Calculated properties

- ordered Zr₀.₅Ti₀.₅O₂ (space group I4̄m2): PBE mean atomic volume 13.2 A^3/atom
- ordered Sc₀.₂₅Al₀.₇₅N (space group Cm): PBE0 computed band gap Eg 5.79 eV
- ordered CdS₀.₈Se₀.₂ (space group R3m), (101̄0)-plane biaxial strain: +1.6%: Stillinger-Weber (force field) mean atomic volume 26.0 A^3/atom
- ordered In₀.₅Al₀.₅N (space group P3m1): HSE06 computed direct band gap 1.558 eV [measured: In0.5Al0.5N (alloy, wurtzite, P63mc): optical gap 2.56 eV (film, sputtered on sapphire, degenerate n-type 10^20-10^21 cm-3, Burstein-Moss shifted)]
- ordered Sn₀.₅Si₀.₅C (space group P4̄m2), (100)-plane biaxial strain: -1%: PBEsol (remark: without LO-TO splitting) highest Γ-point phonon frequency 719 cm-1
- Bi₂O₂ClBr, nanosheet: PBEsol computed direct band gap 2.553 eV
- alpha-lithium iodate, (0001)-plane biaxial strain: -1%: PBE mean atomic volume 13.7 A^3/atom [measured: unstrained LiIO3 (P63): volume 13.44 Å³/atom (diffraction)]
- K₂AuF₄ (space group C2/m), initial symmetry P2/c: SevenNet-0 (machine-learned potential) formation energy per atom -1.95 eV/atom
- AlB₃P₄ (space group Pmm2): PBE+D3(BJ) computed band gap Eg 0.00 eV
- cubic strontium molybdenum trioxide: PBE bulk modulus B 182 GPa
- Ga3AlAs4 (space group P-4m2), +1% biaxial strain in the (001) plane: PBEsol strain energy per atom 1.496 meV atom⁻¹, ⟨σ∥⟩ (tension positive) 1.079 GPa
- Al₃SbAs₂ (space group P3m1): PBEsol computed direct band gap 0.701 eV
- rutile-type silicon(IV) oxide: GW (G0W0@PBEsol) computed direct band gap 8.453 eV [measured: optical gap 8.75 eV (single crystal, 290 K, optical absorption threshold)]
- hexagonal-diamond germanium (space group P6₃/mmc): LAK mean atomic volume 24.1 A^3/atom [measured: Ge (Fd-3m): volume 22.63 Å³/atom (diffraction)]
- Li2Pt5Zn5 (space group Cmm2), -1.5% biaxial strain in the (001) plane: PBEsol electronic DOS in a window of about ±0.4 eV centered on the Fermi energy 0.344 states/eV per atom, strain energy per atom 4.952 meV atom⁻¹, ⟨σ∥⟩ (tension positive) -3.310 GPa
- magnesium ditantalate (space group P4₂/mnm): LDA computed band gap Eg 2.81 eV [measured: optical gap 4.28 eV (at an unstated temperature, from the absorption edge in transmission, on a single crystal)]
- CdPO₃ (space group R3), uniaxial strain ∥ [0001]: +2.4%: LDA (remark: doubtful) reciprocal of the direction-averaged inverse hole effective mass 5.115 mₑ
- HfSnO₄ (space group Cmmm), pressurized to 8 GPa: r2SCAN+rVV10 (remark: doubtful: it includes the strain energy of another functional's geometry) enthalpy relative to the I41/a phase -4.100 meV atom⁻¹
- cubic tricesium antimonide, (110)-plane biaxial strain: +0.8%: PET-OMAD-S (machine-learned potential) strain energy per atom 0.234 meV atom⁻¹, ⟨σ∥⟩ (tension positive) 0.084 GPa
- Pd₂GeIn (space group C222), pressurized to 5 GPa: PBEsol mean atomic volume 16.3 A^3/atom
- Tl2Ga2Se3Te (space group P3m1): HSE06 computed band gap Eg 0.00 eV
- antifluorite dilithium telluride (space group Fm3̄m), pressurized to 0.5 GPa: r²SCAN cell length a 6.465 Å, theoretical density 3.478 g/cm3, mean nearest-neighbour distance 2.799 Å, distance from lithium to the closest atom in its first coordination shell 2.799 Å, longest Li–X distance (X = first-shell neighbor) 2.799 Å, ΔV/V -1.582 % [measured: Li2Te (CaF2 type, Fm-3m) at ambient pressure: a = 6.47 Å; Li2Te (fluorite, Fm-3m) at ambient pressure: density 3.39 g/cm³ (X-ray)]
- 3C-carborundum, (111)-plane biaxial strain: +2%: PBEsol static εr 10.6 [measured: unstrained SiC (3C, F-43m): static permittivity 10]
- BaCaZr2O6 (space group P4/mmm): PBEsol electron band mass 0.49 mₑ
- PtNiCu2 (space group C2/m): SevenNet-0 (machine-learned potential) formation energy per atom -0.10 eV/atom
- ScBiSe₂Te, nanosheet: PBEsol (remark: doubtful) ionisation energy 4.83 eV
- VWS3Se (space group P3m1): PW91 electronic DOS in a window of about ±0.2 eV centered on the Fermi energy 0.330 states/eV per atom, spin polarization ratio near the Fermi energy -47.92 %, max. atomic spin moment ms 0.721 μ_B
- Cr₇MnO₁₂ (space group R3̄): PBE+U computed band gap on the k-point mesh, which may exceed the true gap (0 if below 0.1 eV) 0.00 eV
- SnPtS4 (space group P-3m1), +0.75% biaxial strain in the (0001) plane: PBE+D3(BJ) electron band mass 0.40 mₑ
- ordered Zr₀.₈Ti₀.₂N (space group R3̄m): PBEsol electronic DOS in a window of about ±0.2 eV centered on the Fermi energy 0.346 states/eV per atom
- Hf₂VN₃ (space group I4/mmm), constrained to the Hf₂ZrN₃ lattice: r²SCAN (remark: doubtful) electronic DOS in a window of about ±0.2 eV centered on the Fermi energy 0.255 states/eV per atom
- Gd₂AuSn₄ (space group P4̄m2), uniaxial strain ∥ [100]: -2.4%: PBEsol electronic DOS in a window of about ±0.2 eV centered on the Fermi energy 0.516 states/eV per atom, spin polarization ratio near the Fermi energy -19.77 %, max. atomic spin moment ms 6.796 μ_B, strain energy per atom 2.671 meV atom⁻¹, applied uniaxial stress (σ > 0 for tension) -1.332 GPa